Simulation summary

Ca<sub>6</sub>GaN<sub>5</sub> (P6<sub>3</sub>/mcm, hexagonal) was studied in PBE, where its density equals 2.982 g/cm³, its mean distance to the nearest neighbour equals 2.239 Å, its lattice constant a equals 6.328 Å, its lattice constant c equals 12.21 Å and its mean distance from the Ca site to its 3 nearest neighbours equals 2.423 Å. In experiments on it, a = 6.277, c = 12.198 Å.
Sn2GeSiO8 (C2) (-0.75% biaxial strain in the (100) plane) was studied in PBEsol, where its lattice constant a equals 7.094 Å, its lattice constant b equals 6.975 Å, its lattice constant c equals 7.611 Å, its density equals 4.111 g/cm³, its mean distance to the nearest neighbour equals 1.741 Å and its shortest distance from O to its first shell of neighbours equals 1.638 Å.
cotunnite-type calcium hydride (Pnma, orthorhombic) was studied in PBEsol, where its lowest optical phonon at the zone centre (negative if imaginary) equals 126.8 cm⁻¹, its mean electronic relative permittivity equals 4.683 and its long-wavelength refractive index (mean over directions) equals 2.164.
Within SevenNet-0 (machine-learned potential), Fe<sub>2</sub>PtNi (Cmmm, orthorhombic) is found to have a lowest optical phonon at the zone centre (negative if imaginary) of 41.03 cm⁻¹.
A 2D form of Sb<sub>2</sub>S<sub>3</sub> (antimony trisulfide) was studied in PW91 (remark: without LO-TO splitting), where its top optical phonon equals 279 cm⁻¹.
Within HSE06@PBE, Cs<sub>4</sub>As<sub>3</sub>Cl<sub>3</sub> (Cm, monoclinic) (under biaxial strain of +1% in the (001) plane) is found to have a calculated smallest direct gap of 1.030 eV.
Within PBEsol, Si5GeN8 (Pm) is found to have a volume of 10.8 Å³ per atom.
Ge<sub>2</sub>Ga<sub>2</sub>Te<sub>5</sub> (P-3m1, trigonal) (under biaxial strain of +2.4% in the (0001) plane) was studied in r2SCAN+rVV10, where its mean in-plane stress, positive in tension equals 2.075 GPa.
TaGe<sub>2</sub> (tantalum digermanide) (I4/mmm, tetragonal) was studied in r²SCAN (remark: doubtful: differences from other cells or methods may come from unequal k-meshes, smearings or other settings), where its lowest optical phonon at the zone centre (negative if imaginary) equals 163.7 cm⁻¹.
Al<sub>6</sub>P<sub>5</sub>As (Cm, monoclinic) (in the Ga<sub>6</sub>P<sub>5</sub>As lattice) was studied in r²SCAN, where its calculated smallest direct gap equals 2.183 eV.
CoAgAl<sub>2</sub> (P4/mmm, tetragonal) was studied in PBEsol, where its elastic constant C12 equals 82.39 GPa, its elastic constant C13 equals 115.9 GPa, its elastic constant C33 equals 148.6 GPa, its elastic constant C44 equals 76.09 GPa, its largest spin moment on one atom equals 0.530 μB and its Poisson's ratio (Hill average) equals 0.306.
ordered Cd<sub>0.25</sub>Zn<sub>0.75</sub>S (P3m1, trigonal) (under biaxial strain of +1.5% in the (0001) plane) was studied in PBE0@PBE, where its calculated smallest direct gap equals 3.309 eV. In the lab, Cd0.25Zn0.75S (alloy, P63mc) shows a band gap of 3.2 eV (film, optical absorption).
Ga7AlP6Sb2 (Pm) (-1% biaxial strain in the (001) plane) was studied in MACE-MPA-0 (machine-learned potential), where its volume equals 22.8 Å³ per atom.
Ba<sub>3</sub>Al<sub>2</sub>Si<sub>2</sub> (Immm, orthorhombic) (under biaxial strain of -1.5% in the (100) plane) was studied in r²SCAN, where its lattice constant a equals 4.332 Å, its lattice constant b equals 5.063 Å, its lattice constant c equals 19.66 Å, its density equals 4.022 g/cm³, its mean distance to the nearest neighbour equals 2.955 Å and its shortest distance from Ba to its first shell of neighbours equals 3.467 Å. Experiment gives Ba3Al2Si2 (Immm) a = 4.204, b = 5.081, c = 19.57 Å (diffraction, on the paper's own axes).
Within MACE-MPA-0 (machine-learned potential), LaZnSb<sub>2</sub> (P4/nmm, tetragonal) (remark: doubtful: it relaxed to a cell whose proportions differ from the given one's by over 8%) is found to have a lowest optical phonon at the zone centre (negative if imaginary) of 26.12 cm⁻¹.
Within r²SCAN, HgTe (P3221) is found to have an elastic constant C13 of 9.16 GPa, an elastic constant C33 of 36.06 GPa, an elastic constant C44 of 14.91 GPa, a Poisson's ratio (Hill average) of 0.214, a longitudinal speed of sound in a polycrystal of 1.802 km/s and a transverse speed of sound in a polycrystal of 1.087 km/s. Experimentally, HgTe (F-43m) has a Poisson's ratio of 0.35 (290 K, Hill average from single-crystal stiffnesses) and a longitudinal speed of sound of 2.76 km/s (298 K).
Within PBE, a 2D form of Ta<sub>2</sub>NiSe<sub>5</sub> (tantalum nickel selenide) (in-plane ε<sub>xx</sub> = ε<sub>yy</sub> = +1.5%) is found to have a density of states within about 0.2 eV of the Fermi level of 0.200 states/eV per atom, an energy relative to the unstrained cell of 3.438 meV/atom and a mean in-plane stress, positive in tension of 1.156 N/m.
PbCdTe<sub>2</sub> (Cm, monoclinic) was studied in PBE, where its calculated band gap equals 0.81 eV.
Within PBE, NaLiBi<sub>2</sub>O<sub>6</sub> (R3, rhombohedral) is found to have a mean electron mass of 0.39 electron masses.
Ti<sub>3</sub>VSi<sub>3</sub>Ge (Pm, monoclinic) was studied in PBE, where its volume equals 14.8 Å³ per atom.
A 2D form of Ge (germanium) was studied in LDA (remark: doubtful), where its work function equals 4.85 eV.
rock-salt vanadium nitride (in the VC lattice) was studied in PBEsol, where its net moment equals 0.00 μB per atom.
ordered CdTe<sub>0.5</sub>S<sub>0.5</sub> (P4/mmm, tetragonal) was studied in r²SCAN, where its energy of formation equals -0.45 eV per atom.
Within PET-OMat-S (machine-learned potential), 14H-silicon carbide (under biaxial strain of -1.5% in the (10-10) plane) is found to have an energy relative to the unstrained cell of 8.173 meV/atom and a mean in-plane stress, positive in tension of -8.480 GPa.